Computed values

formula & symmetry & case & method & result & experiment \\
\hline
LaSb3O8 & Cm, no. 8 & - & PBEsol & volume 13.3 Å³ per atom & - \\
cubic perovskite RbMgF3 & Pm-3m & - & PBEsol & density 4.137 g/cm³; mean distance to the nearest neighbour 2.198 Å; lattice constant a 4.060 Å; mean distance from the Mg site to its 6 nearest neighbours 2.030 Å & - \\
LaGdO3 & P3m1 & -2% biaxial strain in the (0001) plane & PBE & largest spin moment on one atom 6.772 μB; energy relative to the unstrained cell 10.22 meV/atom; mean in-plane stress, positive in tension -5.229 GPa & - \\
NaCl-type stannous telluride & - & - & PBEsol & volume 31.1 Å³ per atom & volume = 31.55 Å³/atom (diffraction) \\
HfV4C3 & P63/mmc, no. 194 & ε_[0001] = -2%, uniaxial & r2SCAN & volume 11.1 Å³ per atom & - \\
ScFe2 & Fd-3m, no. 227 & - & PBEsol & bulk modulus 156 GPa & - \\
B1 rubidium chloride & - & - & PBE & theoretical band gap 4.83 eV & band gap = 8.5 eV (NaCl structure) \\
Sb2STe2 & R3m, no. 160 & at a pressure of 1.5 GPa & LDA & theoretical band gap 0.29 eV & - \\
C & - & sheet, +2.4% biaxial strain in its plane & rSCAN & lowest optical phonon at the zone centre (negative if imaginary) 894.8 cm⁻¹ & - \\
W3NbS2Se6 & P3m1, no. 156 & - & PBE+D3(BJ) & volume 19.5 Å³ per atom & - \\
orthorhombic Ca2Si & Pnma & - & PET-OMAD-S (machine-learned potential) & lowest optical phonon at the zone centre (negative if imaginary) 96.13 cm⁻¹ & - \\
CoNi3GeSi3 & Pm, no. 6 & ε_biax = +3% in the (010) plane & r²SCAN+rVV10 & theoretical band gap 0.00 eV & - \\
Ta3NbO10 & Pm & at 5 GPa & PBEsol & lattice constant a 3.854 Å; lattice constant b 3.805 Å; lattice constant c 12.88 Å; density 6.997 g/cm³; mean distance to the nearest neighbour 1.891 Å; shortest distance from O to its first shell of neighbours 1.802 Å & - \\
YAlTaNbO8 & P2, no. 3 & at the lattice parameters of YScTaNbO8 & r2SCAN & hole mass (harmonic mean over directions) 1.936 m_e & - \\
ordered W0.75Mo0.25 & Cmmm, no. 65 & - & PW91 & formation energy 0.00 eV per atom & - \\
AuCu3-type YSn3 & Pm-3m & - & PBE & lowest optical phonon at the zone centre (negative if imaginary) 71.76 cm⁻¹ & - \\